{"compound": "Ga2AlSbAs2", "space_group": "Cm", "method": "DFT-PBEsol", "volume [Å3/atom]": 24.7}
{"compound": "Zn₂N", "space_group": "Pnnm", "method": "HSEsol", "density of electronic states g(E) within roughly 0.2 eV on either side of the Fermi level [states/eV per atom]": 0.322}
{"compound": "half-Heusler CoTiAs", "space_group": "F4̄3m", "system": "at 8 GPa", "method": "DFT-r2SCAN", "remark": "without LO-TO splitting", "highest Γ-point phonon frequency [cm⁻¹]": 314}
{"compound": "PtSSe", "space_group": "C2/m", "method": "rVV10", "remark": "without LO-TO splitting", "highest Γ-point phonon frequency [cm⁻¹]": 308}
{"compound": "TiP-type ZrAs", "space_group": "P63/mmc", "method": "SCAN", "volume [Å3/atom]": 20.3, "measured": "volume = 20.16 Å³/atom (diffraction)"}
{"compound": "Al₃PdZr₂", "space_group": "R3̄m", "method": "DFT-PBEsol", "frequency of the lowest Γ-point optical mode (negative values denote imaginary frequencies) [cm⁻¹]": 115.2, "phonon-limited in-plane resistivity ρ_ab at 300 K [uOhm cm]": 69.02, "phonon-limited electrical resistivity ρ_c at 300 K [uOhm cm]": 40.45, "λ_ep": 0.424, "electronic MFP λ_e (T = 300 K) [nm]": 3.454}
{"compound": "ZnCdMg₂O₄", "space_group": "P4̄m2", "method": "DFT-PBEsol", "static dielectric constant": 8.1}
{"compound": "MnW₃Hf₂", "space_group": "R3̄m", "method": "DFT-r2SCAN", "volume [Å3/atom]": 17.1}
{"compound": "CsTl2InCl6", "space_group": "R3", "system": "on the lattice of CsK2InCl6", "method": "DFT-HSE06", "frequency of the lowest Γ-point optical mode (negative values denote imaginary frequencies) [cm⁻¹]": 28.44}
{"compound": "hcp Ru", "space_group": "P6₃/mmc", "system": "+1.5% uniaxial strain along [11-20]", "method": "DFT-r2SCAN", "volume [Å3/atom]": 13.6, "measured": "unstrained Ru (P63/mmc): volume = 13.57 Å³/atom (diffraction)"}
{"compound": "WMoRh6", "space_group": "P-6m2", "method": "DFT-PBEsol", "formation energy from the elements [eV per atom]": -0.29}
{"compound": "Sn₂Cs₂O₃", "space_group": "R3̄m", "method": "DFT (LDA)", "remark": "doubtful", "static dielectric constant": 10.2}
{"compound": "Zr2MoPt", "space_group": "Fm-3m", "method": "DFT (LDA)", "remark": "without LO-TO splitting", "highest Γ-point phonon frequency [cm⁻¹]": 210}
{"compound": "Au₂CoSc₃", "space_group": "P4/mmm", "method": "SevenNet-0 (machine-learned potential)", "remark": "without LO-TO splitting", "highest Γ-point phonon frequency [cm⁻¹]": 203}
{"compound": "ScGaZnO4", "space_group": "R3m", "method": "DFT (LDA)", "volume [Å3/atom]": 10.9}
{"compound": "Ru₃Ta₂La", "space_group": "P4/mmm", "method": "LAK", "volume [Å3/atom]": 18.8}
{"compound": "NbW₂B₂", "space_group": "P4/mbm", "method": "DFT-HSE06", "formation energy from the elements [eV per atom]": -0.41}
{"compound": "Y2ScInN4", "space_group": "Cmmm", "method": "HLE17", "harmonic mean of the directional hole effective masses [m_0]": 0.457}
{"compound": "Ga2Al2P3As", "space_group": "Pmm2", "method": "PET-OMat-S (machine-learned potential)", "volume [Å3/atom]": 21.5}
{"compound": "FeB", "space_group": "P6̄m2", "system": "+2.25% biaxial strain in the (11-20) plane, other dimensions held", "method": "DFT-r2SCAN", "remark": "without LO-TO splitting", "highest Γ-point phonon frequency [cm⁻¹]": 577}
{"compound": "V₂O₅", "space_group": "P1̄", "system": "+1% uniaxial strain along [100]", "method": "rVV10", "remark": "doubtful", "lattice parameter a [Å]": 4.325, "d_min(O–first shell) [Å]": 1.599}
{"compound": "Sc₂Sr₂O₂S₃", "space_group": "C2/m", "method": "DFT-PBEsol", "static dielectric constant": 15.9}
{"compound": "ZnAuCsTeSe", "space_group": "C2/m", "method": "r2SCAN+D4", "formation energy from the elements [eV per atom]": -0.77}
{"compound": "CdCaK₂Sb₂", "space_group": "P4̄m2", "method": "DFT-PBEsol", "volume [Å3/atom]": 33.6}
{"compound": "ZnSiS₃", "space_group": "R3̄", "method": "vdW-DF-C09", "frequency of the lowest Γ-point optical mode (negative values denote imaginary frequencies) [cm⁻¹]": -35.09}
{"compound": "Ga₄Co₃Mn", "space_group": "P4/mmm", "method": "DFT-PBEsol", "density of electronic states g(E) within roughly 0.2 eV on either side of the Fermi level [states/eV per atom]": 0.435, "spin polarization ratio near the Fermi energy [%]": 0.34, "polycrystalline shear modulus in the Voigt-Reuss-Hill approximation [GPa]": 79.64, "Young's modulus (Voigt–Reuss–Hill average) [GPa]": 208.0, "second-order elastic constant C11 [GPa]": 284.8, "second-order elastic constant C12 [GPa]": 115.2}
{"compound": "NbZrSe₄", "space_group": "I4̄m2", "method": "TASK", "density of electronic states g(E) within roughly 0.2 eV on either side of the Fermi level [states/eV per atom]": 0.380}
{"compound": "AgYS₂", "space_group": "P4̄2₁m", "method": "evGW0@r2SCAN", "computed E_g (direct) [eV]": 2.389}
{"compound": "Ga₅InRh₄Ru₂", "space_group": "I4/mmm", "method": "DFT-r2SCAN", "volume [Å3/atom]": 14.0}
{"compound": "MgCaTe₂", "space_group": "R3̄m", "method": "DFT-HSE06", "computed band-gap energy [eV]": 2.35}
{"compound": "MgNb2O5", "space_group": "Cmcm", "system": "on the lattice of MgTi2O5", "method": "N12", "density of electronic states g(E) within roughly 0.4 eV on either side of the Fermi level [states/eV per atom]": 0.338}
{"compound": "LuO₃", "space_group": "Cmcm", "system": "-1% biaxial strain in the (001) plane", "method": "DFT-HSE06", "density of electronic states g(E) within roughly 0.2 eV on either side of the Fermi level [states/eV per atom]": 0.329, "energy difference ΔE with respect to the unstrained lattice [meV/atom]": 1.287, "direction-averaged in-plane stress σ_ip (positive for tension) [GPa]": -1.781}